DFT results

Within r2SCAN+rVV10, Cr2SeSBr2 (Pmm2, no. 25) is found to have a cell volume per atom of 22.9 Å^3/atom. Within r2SCAN+rVV10, lanthanum osmium iodide (La2Os2I) (R-3m, no. 166) is found to have a cell volume per atom of 28.5 Å^3/atom. Within DFT (r2SCAN), lanthanum oxyhydroxide (P2_13, no. 198) is found to have a cell volume per atom of 13.3 Å^3/atom. Within DFT (r2SCAN), Ni3PS4 (C2) is found to have a cell volume per atom of 16.0 Å^3/atom. NaZn4N3 (R-3m) was studied in r2SCANh, where its cell volume per atom equals 12.0 Å^3/atom. Ra3Ba (P63/mmc) was studied in DFT (r2SCAN), where its cell volume per atom equals 71.4 Å^3/atom. CuZr3Te6 (P21/m) was studied in DFT (PBEsol), where its cell volume per atom equals 27.2 Å^3/atom. Within DFT (r2SCAN), lithium ruthenium copper silicide (LiRuCuSi) (F-43m, no. 216) is found to have a cell volume per atom of 11.6 Å^3/atom. Within r2SCAN+rVV10, Nb4AsPTe4 (P-3m1, no. 164) is found to have a cell volume per atom of 23.4 Å^3/atom. ThCr2Si2-type SrPd2Sb2 (I4/mmm, no. 139) was studied in DFT (r2SCAN), where its cell volume per atom equals 23.8 Å^3/atom. PbNb2CCl2 (P-3m1, no. 164) was studied in r2SCAN+rVV10, where its cell volume per atom equals 19.7 Å^3/atom. Within r2SCAN+rVV10, potassium hydride (K2H) (P-3m1, no. 164) is found to have a cell volume per atom of 36.5 Å^3/atom. Within DFT (r2SCAN), hafnium tantalum oxide (HfTa15O35) (Amm2, no. 38) is found to have a cell volume per atom of 12.8 Å^3/atom. Within DFT (LDA), ZnC2 (P-6m2) is found to have a cell volume per atom of 10.7 Å^3/atom. Within DFT (r2SCAN), platinum cadmium antimonide (PtCdSb) (F-43m, no. 216) is found to have a cell volume per atom of 22.0 Å^3/atom. the La-Lu-Ag compound LaLu2Ag (P4/mmm, no. 123) was studied in DFT (r2SCAN), where its cell volume per atom equals 28.1 Å^3/atom. lithium platinum hydride (LiPtH) (P-6m2, no. 187) was studied in DFT (r2SCAN), where its cell volume per atom equals 9.5 Å^3/atom. Within r2SCAN+rVV10, BaIBr2 (P-1, no. 2) is found to have a cell volume per atom of 41.0 Å^3/atom. Within HSE06+D3, (NO)(ClF4) (I4cm, no. 108) is found to have a cell volume per atom of 14.6 Å^3/atom. Within DFT (PBEsol), tungsten aluminum boride (Cmcm, no. 63) is found to have a cell volume per atom of 11.5 Å^3/atom. the Ca-Zn-Sn compound CaZnSn (P6_3mc, no. 186) was studied in r2SCAN+rVV10, where its cell volume per atom equals 23.2 Å^3/atom. As measured, it has a volume of 23.86 Å³/atom (diffraction). MAX-phase Ti2AlN was studied in DFT (r2SCAN), where its cell volume per atom equals 13.1 Å^3/atom. iridium platinum boride (IrPtB) (Fddd, no. 70) was studied in DFT (r2SCAN), where its cell volume per atom equals 12.9 Å^3/atom. RuAsP (Pmn2_1, no. 31) was studied in r2SCAN+rVV10, where its cell volume per atom equals 15.6 Å^3/atom. Within r2SCAN+rVV10, lanthanum scandium nitride (LaScN2) (R-3m, no. 166) is found to have a cell volume per atom of 14.7 Å^3/atom. tellurobismuthite (bismuth telluride) was studied in r2SCAN+rVV10, where its cell volume per atom equals 35.1 Å^3/atom. In experiments on it, the volume is 33.87 Å³/atom (diffraction). Within DFT (r2SCAN), rubidium rhodium oxide (RbRhO2) (R-3m, no. 166) is found to have a cell volume per atom of 13.5 Å^3/atom. Within DFT (LDA), magnesium thiocyanate (C2/m, no. 12) is found to have a cell volume per atom of 15.2 Å^3/atom. potassium tetrafluoroaluminate (P-62m, no. 189) was studied in DFT (LDA), where its cell volume per atom equals 12.8 Å^3/atom. As measured, KAlF4 (P4/mbm) has a volume of 13.06 Å³/atom (diffraction). Within DFT (r2SCAN), the Li-Re-Ga compound LiReGa2 (I4/mmm, no. 139) is found to have a cell volume per atom of 13.5 Å^3/atom. YBiSb2O8 (C2) was studied in DFT (r2SCAN), where its cell volume per atom equals 12.9 Å^3/atom. Within r2SCAN+rVV10, barium palladium arsenide (BaPdAs2) (Cmcm, no. 63) is found to have a cell volume per atom of 26.2 Å^3/atom.